Calculated properties

## Al2SnAs2Se (R3m)
r²SCAN results
theoretical density: 4.51 g/cm3
energy above the lowest-energy combination of other phases: 92 meV atom⁻¹
E_coh per atom: 3.61 eV atom⁻¹

## CoTeO4 (No. 109)
HSE results
V/N: 11.1 Å³/atom

## manganese monoxide (No. 194)
r2SCAN+U results
formation enthalpy: -1.91 eV atom⁻¹
lab value: MnO (cubic, Fm-3m): formation enthalpy -385 kJ/mol (298 K)

## Gd3ScO6 (R-3)
GGA-PBE results
magnetic moment: 0.00 μB/atom

## CaNi5 (P6/mmm), double counting: fixed, kelvin: 600
PBEsol+DMFT at 600 K with a fixed double counting, paramagnetic results
band gap of the paramagnetic state from DMFT: 0.0 eV
DMFT mass renormalization: 1.9
Sommerfeld coefficient γ per formula unit from DMFT: 42.4 mJ/(mol K²)
DMFT long-time local moment along one axis in the paramagnetic state, maximum over sites: 0.3 μB
largest equal-time local moment ⟨m_z²⟩^(1/2) from dynamical mean-field theory (DMFT): 1.01 μB

## iron(III) oxide (No. 84)
r2SCAN+U results
calculated minimum vertical gap between the valence and conduction bands: 2.18 eV
lab value: Fe2O3 (corundum, R-3c): smallest direct gap 2.58 eV (photoelectrochemical spectral response)

## manganese metagermanate (No. 51)
PBEsol+DMFT at 600 K results
proportion of states on the magnetic ions at the poorer edge of the DMFT band gap, defined as 0 if the gap is absent or set by a broad band: 0.0 %

## NaCa3OsO6 (No. 167)
r²SCAN results
maximum on-site magnetic moment: 1.34 μB
saturation magnetization: 0.00 T
magnetic energy difference ΔE = E_other − EFM (lowest-energy other order): -38 meV per magnetic atom

## CsBiF4 (No. 164)
HSE results
calculated minimum vertical gap between the valence and conduction bands: 6.09 eV

## LiMnVO4F (No. 2)
r2SCAN+U results
V/N: 11.9 Å³/atom

## NaTl2ScBr6 (No. 225)
HSE06 under pressure (with r2SCAN+rVV10's cells and pressures) results
HSE06 band gap volume deformation potential: 0.13 eV
dE_g/d ln V of the lowest direct gap (HSE06): -0.19 eV

## MnRhH2 (R-3m)
r²SCAN results
formation enthalpy: -0.14 eV atom⁻¹

## discandium carbide (No. 164)
r²SCAN results
theoretical density: 3.12 g/cm3
density of states at the Fermi energy: 0.68 per eV per atom

## TlTbS2 (No. 166)
r2SCAN+rVV10 results
formation enthalpy: -1.74 eV atom⁻¹

## Cs3TeBr (No. 63)
r2SCAN+rVV10 results
theoretical density: 3.78 g/cm3
energy above the lowest-energy combination of other phases: 68 meV atom⁻¹
E_coh per atom: 2.77 eV atom⁻¹

## TlBr (P212121)
r2SCAN+rVV10 results
theoretical density: 7.19 g/cm3
energy above the lowest-energy combination of other phases: 30 meV atom⁻¹
E_coh per atom: 2.84 eV atom⁻¹
lab value: TlBr (Pm-3m): cohesive energy 2.4 eV per atom; TlBr (cubic, Pm-3m): density 7.56 g/cm³ (298 K)

## Hf2OsAl3 (P63/mmc), no spin
r²SCAN results
theoretical density: 10.43 g/cm3
E_coh per atom: 5.91 eV atom⁻¹
density of states at the Fermi energy: 0.62 per eV per atom

## TaRu3C (No. 221)
GGA-PBE results
formation enthalpy: -0.08 eV atom⁻¹

## K2PtAs2 (No. 63)
optB86b-vdW results
magnetic moment: 0.00 μB/atom

## Cs2RbTlBr6 (Fm-3m)
HSE results
calculated VBM–CBM gap: 2.76 eV

## Mn2CuBi2 (No. 187)
r²SCAN results
formation enthalpy: 0.14 eV atom⁻¹

## Sc2Ni2Ga (No. 71)
r²SCAN results
magnetic moment: 0.00 μB/atom

## EuCuAs (No. 194)
r²SCAN results
shear modulus μ: 48 GPa
E-modulus: 118 GPa

## Dy2CoTcO6 (No. 14)
HSE results
remark: 4f moments left out
maximum on-site magnetic moment: 2.59 μB
saturation magnetization: 0.60 T

## potassium azide (No. 12)
HSE results
calculated minimum vertical gap between the valence and conduction bands: 5.29 eV

## SrPd2Ge2 (No. 139)
GGA-PBEsol results
magnetic moment: 0.00 μB/atom

## sodium hydrogen difluoride (No. 166)
GGA-PBE results
V/N: 12.5 Å³/atom
lab value: volume 11.98 Å³/atom (diffraction)

## BaSrFe4O8 (No. 162)
r2SCAN+U results
magnetic moment: 0.00 μB/atom

## RaThBr6 (No. 148)
r²SCAN results
V/N: 35.5 Å³/atom

## Na2OsTaO6 (No. 12)
r²SCAN results
maximum on-site magnetic moment: 1.21 μB
saturation magnetization: 0.00 T
magnitude of the spin polarization at the Fermi level: 0.0 %
magnetic energy difference ΔE = E_other − EFM (lowest-energy other order): -176 meV per magnetic atom

## KCu4S3 (No. 123)
r2SCAN+rVV10 results
formation enthalpy: -0.53 eV atom⁻¹

## BaZn2Ge2 (No. 139)
r²SCAN results
magnetic moment: 0.00 μB/atom